MACE-MPA-0 (machine-learned potential) gives O substituting for P in GaAlPSb (R3m) (1 in 7) a substitution energy of -1.7 eV.

PBEsol gives Cd3HgSeTe3 (R3m) a lattice constant a of 4.535 Å, a lattice constant c of 44.36 Å, a density of 6.301 g/cm³, a mean distance to the nearest neighbour of 2.754 Å and a shortest distance between two atoms of 2.662 Å.

PET-OMat-S (machine-learned potential) predicts that a neutral iridium antisite on the silicon site (next to 6 Ir and 3 Ti) in Ti3Ir3GeSi2 (P3, #143) (27-atom cell, μi = μi(pure element)) has a formation energy of 1.3 eV.

PBEsol predicts that ScGaO3 (R3c, #161) has a lattice constant a of 5.166 Å, a lattice constant c of 13.72 Å, a density of 5.111 g/cm³, a mean distance to the nearest neighbour of 1.959 Å and a mean distance from Sc to its 6 nearest neighbours of 2.110 Å.

PET-MAD-S 1.6 (machine-learned potential) predicts that InGa3As2Sb2 (P3m1, #156) has a formation energy of -0.3 eV per atom.

LDA predicts that the neutral scandium vacancy (site 1 of 2) in YSc4N5 (C2/m, #12) (30-atom supercell) (remark: doubtful) has a net spin moment of the cell of 0.959 μB.

PBE predicts that a neutral Pt-on-W antisite in WPt2 (Immm) (27-atom cell) has a density of states within about 0.4 eV of the Fermi level of 0.614 states/eV per atom.

revPBE predicts that the neutral antimony vacancy in InGaAsSb (R3m, #160) (28-atom supercell) (remark: doubtful: the moment doesn't fit the electron count, so bands are partly filled on this k-mesh) has a net spin moment of the cell of 0.536 μB and a largest spin moment on one atom of 0.076 μB.

PBEsol gives ordered Zr0.5Ti0.5N(10-10) surface (R-3m, #166) (slab thickness = 5.4 Å) a density of states within about 0.2 eV of the Fermi level of 0.536 states/eV per atom.

PBE predicts that substitutional bismuth on the zirconium site (3-fold site) in ZrWN2 (P-6, #174) (Bi doping level: 11.1%) has a density of states within about 0.4 eV of the Fermi level of 0.166 states/eV per atom.

PBEsol gives Ti3Co3GeSi2 (P-6, #174) a formation energy of -0.8 eV per atom.

PET-OMat-S (machine-learned potential) gives Ba2SiGe3 (C2221) a shear modulus (Hill average) of 19.49 GPa, a Young's modulus (Hill average) of 50.09 GPa, a highest zone-centre vibration of the computed cell of 311.4 cm⁻¹ and an energy of mixing from BaGe2 and BaSi2 in the I41/amd structure of 1.967 meV/atom.

PBEsol gives NbWMoSi6 (Fmm2, #42) a density of states within about 0.4 eV of the Fermi level of 0.261 states/eV per atom.

r²SCAN gives Sr3CrN3(0001) surface (P63/m, #176) (slab thickness = 13.0 Å) (remark: doubtful: a reported test of magnetic order or of stability may not show what is said of it) a density of states within about 0.2 eV of the Fermi level of 0.194 states/eV per atom.

PBE predicts that N substituting for O (site 2 of 4) in Lu2TaNbO8 (P2) (1 in 16) has a net spin moment of the cell of 1 μB and a largest spin moment on one atom of 0.471 μB.

PBEsol gives ordered AlAs0.25Sb0.75(010) surface (Cm, #8) (slab thickness = 4.3 Å) a mean distance to the nearest neighbour of 2.522 Å, a distance between the film's outermost nuclei of 2.872 Å and a shortest distance between two atoms of 2.403 Å.

PBEsol gives the (100) surface of YRh2Ge2 (I4/mmm) (6.1 Å film) a work function of 4.3 eV.

SevenNet-l3i5 (machine-learned potential) predicts that RuIr3O8 (Cmmm, #65) has a lowest optical phonon at the zone centre (negative if imaginary) of 115.7 cm⁻¹.

PBE+D3(BJ) predicts that Hg substituting for Sb (next to 2 S, 1 Se and 3 Te) in Sb2SeSTe (P2/m) (25% Hg) has a lattice constant a of 6.874 Å, a lattice constant b of 4.041 Å, a lattice constant c of 9.677 Å, a mean distance from the doped site to its 6 nearest neighbours of 2.984 Å and a change in volume per atom of -2.472 %.

PBEsol gives δ′-dititanium nitride(110) surface (slab thickness = 5.8 Å) a mean distance to the nearest neighbour of 1.970 Å, a distance between the film's outermost nuclei of 4.287 Å and a shortest distance between two atoms of 1.907 Å.

MACE-MPA-0+D3(BJ) (machine-learned potential) predicts that a neutral tellurium antisite on the antimony site in Sb2Se2Te (R-3m, #166) (35-atom supercell, +1% in-plane biaxial strain, (0001)-oriented in the ordered crystal's frame, pure-element reservoirs) has a formation energy of 0.8 eV.

PBE predicts that dhcp cobalt(0001) surface (slab thickness = 18.2 Å) has a surface energy of 2.1 J/m². Experiment gives Co (phase not stated) a mean surface energy of 2.282 J/m² (high temperature, printed temperature unit doubtful).

HSE06@PBE gives Ga2AlN3 (Imm2, #44) a calculated smallest direct gap of 3.543 eV. Measurements on Ga2AlN3 (alloy, P63mc) find a band gap of 4.09 eV (film, photoluminescence peak).

PBE gives the neutral oxygen vacancy (next to 4 Zn) in MgZn2O3 (P21, #4) (24-atom supercell) a mean outward shift of the defect site's first shell of neighbours of -0.164 Å and a largest shift of a host atom of 0.218 Å.